DFT results

r2SCAN meta-GGA gives ε-Au3In (at 9 gigapascals) a frequency of the lowest Γ-point optical mode (negative values denote imaginary frequencies) of 51.54 cm^-1.
HSE06 hybrid DFT gives Nb5C2N3 in No. 187 a cell volume per atom of 10.9 A^3/atom.
HSE12s+SOC predicts that Hf2InN in P63/mmc has a DOS near EF (about ±0.2 eV) of 0.330 states/eV per atom.
r2SCAN meta-GGA gives Zn2SiO4 in No. 55 an a-axis length of 4.926 Å, a b-axis lattice constant of 9.319 Å, a c-axis length of 2.773 Å, a mass density of 5.813 g/cc and an average distance from each atom to its closest neighbor of 1.850 Å. Experiment gives Zn2SiO4 (willemite, R-3) a density of 3.9 g/cm³.
r2SCAN meta-GGA gives Cu2SnTe3 in No. 8 a cell volume per atom of 28.7 A^3/atom.
RS-DDH gives Na2ScAsS4 in No. 10 (keeping the Na2ScSbS4 lattice) a computed bandgap of 2.18 eV.
r2SCAN meta-GGA predicts that FeSi2 in P42/mnm (on the lattice of FeGe2) has a frequency of the lowest Γ-point optical mode (negative values denote imaginary frequencies) of 153.9 cm^-1.
r2SCAN meta-GGA gives InGa5Bi6 in No. 156 (at 8 gigapascals) (remark: without LO-TO splitting) a maximum zone-center phonon frequency (no LO-TO splitting) of 219 cm^-1.
HSE12s predicts that GaB3As2PSb in No. 8 has a computed Eg^dir of 0.405 eV and a hole effective mass (harmonic mean over directions) of 0.221 m_e.
HSE06 hybrid DFT predicts that Li3POSe3 in No. 8 has a formation energy from the elements of -1.22 eV per atom.
r²SCANh gives PbSn4SeTe4 in No. 107 (remark: doubtful) a computed Eg^dir of 0.629 eV.
HSE06 hybrid DFT predicts that MgAs2O6 in No. 12 has an effective mass of electrons of 0.44 m_e.
r2SCAN meta-GGA gives TlInSeCl6 in No. 82 (uniaxially strained by -1.6% along [001]) an average lateral strain of 0.574 %.
GGA-PBEsol gives MgSc2SiO6 in No. 148 (remark: without LO-TO splitting) a maximum zone-center phonon frequency (no LO-TO splitting) of 740 cm^-1.
mBJ predicts that Cs2B2ZrO6 in No. 166 (remark: doubtful) has a hole effective mass (harmonic mean over directions) of 2.086 m_e.
r2SCAN meta-GGA gives alpha-cristobalite GeO2 (under biaxial strain of +2% in the (110) plane) a frequency of the lowest Γ-point optical mode (negative values denote imaginary frequencies) of 69.69 cm^-1, an ε∞ (isotropic average) of 2.734 and a zero-frequency electronic refractive index (directional average) of 1.653. Experimentally, unstrained GeO2 (P42/mnm) has an electronic permittivity of 4.4 (along c). Experimentally, unstrained GeO2 (phase not stated) has a refractive index of 2.016 (at 589 nm, cation coordination 6, mean if anisotropic).